Q: What does r2SCAN+rVV10 shifted to the HSE06 gap give for C₁₅H₉NO₆ (#2)?
A: The long-wavelength index of refraction is 1.93, the ε_inf is 3.72, the refractive index at 589 nm is 2.05, the long-wavelength refractive-index anisotropy is 0.568, the refractive-index anisotropy at 589 nm is 0.662 and the direct-transition absorption onset at α = 1 × 10⁴ cm⁻¹ is 2.60 eV.

Task: estimate the r²SCAN result for ZrRh₂Pt (#123).
Answer: electronic density of states N(EF) with SO coupling 0.60 per eV per atom and SOC-corrected cohesive energy 6.22 eV per atom

Task: estimate the r²SCAN result for Zr2Pt3CuSi4 (P-4m2).
Answer: intensity reflection coefficient at 450 nm 46 %, intensity reflection coefficient at 550 nm 48 %, intensity reflection coefficient at 633 nm 49 % and intensity reflection coefficient at 650 nm 49 %

Q: What does r²SCAN give for the 99Ru Mössbauer effect in Tl₃RuBr₂F₆ (#12)?
A: The Ru IS vs. Ru metal is 0.00 mm/s, the ruthenium nuclear quadrupole coupling e²Qq is -0.21 mm/s, the Vzz at the Ru nucleus is -2.65 ×10²¹ V/m² and the electric field gradient asymmetry η at the ruthenium nucleus is 0.34.

Q: What does r²SCAN give for Rh₂VAl (#139)?
A: The maximum ρλ over the transport axes is 26.0 ×10⁻¹⁶ Ω m² and the current spin polarization is -11 %.

Q: What does r2SCAN+rVV10 give for Na2USe4 (Cmmm)?
A: The first-neighbor distance r(U–Se) is 2.61 Å and the first-neighbor distance r(Na–Se) is 2.94 Å.

Q: What does r²SCAN give for YMgRh (#189)?
A: The ΔHf is -0.7 eV per atom.

Task: estimate the r²SCAN result for AgCu₃Cr₈Se₁₆ (#160).
Answer: 11 component of the elastic stiffness tensor in Voigt notation 114 GPa, 12 component of the elastic stiffness tensor in Voigt notation 60.8 GPa, 13 component of the elastic stiffness tensor in Voigt notation 58.9 GPa, 33 component of the elastic stiffness tensor in Voigt notation 116 GPa, 44 component of the elastic stiffness tensor in Voigt notation 25.3 GPa and 14 component of the elastic stiffness tensor in Voigt notation -1.7 GPa

Q: What does r²SCAN give for Co₂NbGa (#194)?
A: The magnetic moment is 0.0 μ_B/atom.
When Co2NbGa (Fm-3m) is measured, the saturation moment per atom is 0.3475 μB.

Q: What does r2SCAN shifted to the HSE06 gap give for AgScS2 (R3m)?
A: The long-wavelength index of refraction is 2.69, the ε_inf is 7.23, the refractive index at 589 nm is 2.92, the long-wavelength refractive-index anisotropy is 0.004, the refractive-index anisotropy at 589 nm is 0.016 and the direct-transition absorption onset at α = 1 × 10⁴ cm⁻¹ is 3.11 eV.

Task: estimate the r2SCAN+U result for Cu6AmO8Cl (Fm-3m).
Answer: first-neighbor distance r(Cu–O) 1.93 Å, first-neighbor distance r(Am–O) 2.30 Å and first-neighbor distance r(Cu–Cl) 3.28 Å

Task: estimate the r²SCAN result for Rh₂Pt₈Zn (#12).
Answer: bulk modulus 249 GPa

Task: estimate the r2SCAN+U+rVV10 result for C₆H₂₀CoN₂O₁₂ (#2).
Answer: hole effective mass along a direction 7° from [11̄1̄] 15 m_e

Task: estimate the r²SCAN result for CaMg₂F₆ (#12).
Answer: CBM effective mass 0.60 m_e

Task: estimate the r²SCAN result for Ta₂VCo₉ (#123).
Answer: magnetic moment 0.5 μ_B/atom

Task: estimate the r2SCAN+U result for Ba₃Fe₂Ge₄O₁₄ (#5).
Answer: 46 component of the elastic stiffness tensor in Voigt notation -7.2 GPa

Q: What does r²SCAN give for HfTa₂Ir₉ (#123)?
A: The unscreened Drude plasma energy is 5.14 eV, the lowest principal unscreened plasma frequency is 4.84 eV, the position of the lowest plasmon resonance is 14.37 eV, the solar absorptance of an opaque sample is 43 %, the luminous transmittance of a 10 nm thick film is 15 % and the hyperbolic bandwidth is 0.00 eV.

Q: What does r2SCAN+rVV10 give for RbNaTeBr₆ (#149)?
A: The Rb 4p electron count per atom (filled states) is 6.0, the occupied Rb 4p band center relative to the valence band maximum is -9.23 eV, the Te 5s electron count per atom (filled states) is 2.0, the occupied Te 5s band center relative to the valence band maximum is -10.59 eV, the Te 5p electron count per atom (filled states) is 2.8 and the Br 4p electron count per atom (filled states) is 5.5.

Task: estimate the r²SCAN result for Sr₄InSn₃ (#25).
Answer: maximum ρλ over the transport axes 466 ×10⁻¹⁶ Ω m²

Q: What does r²SCAN give for Y₂MgIn (#123)?
A: The ε1 at 633 nm is -2.3 and the ε″(633 nm) is 23.

Q: What does r²SCAN give for Mg2Ga4Ge (I4/mmm) (remark: metallic, and in good metals electrons carry most of the heat)?
A: The bulk-to-shear modulus ratio is 3.08, the P-wave velocity VP is 4.19 km s⁻¹, the shear-wave speed cs is 1.99 km s⁻¹, the average sound speed v_avg is 2.24 km s⁻¹, the Debye temperature θD is 251 K and the κ_min is 0.64 W m-1 K-1.

Task: estimate the r²SCAN result for hcp Sc (P63/mmc).
Answer: shear elastic modulus 37.2 GPa, modulus of elasticity in tension 91.6 GPa, Poisson ratio 0.23, density 2.99 g/cm^3, bulk modulus under hydrostatic loading 57.1 GPa and universal anisotropic index 0.16
As measured, it has a shear modulus of 29.1 GPa (CRC handbook value), a Young's modulus of 74.4 GPa (α, 300 K), a Poisson's ratio of 0.279 (hcp, α, 298 K), a density of 3 g/cm³ (hcp) and a bulk modulus of 56.7 GPa (298 K).

Q: What does r2SCAN+rVV10 shifted to the HSE06 gap give for KNa2NpCl6 (R3)?
A: The ordinary-ray index of refraction at a wavelength of 589 nm is 1.63 and the index of refraction along c at a wavelength of 589 nm is 1.65.

Task: estimate the r²SCAN result for Sc₆C₂Bi₃ (#139).
Answer: volume 22 Å³ per atom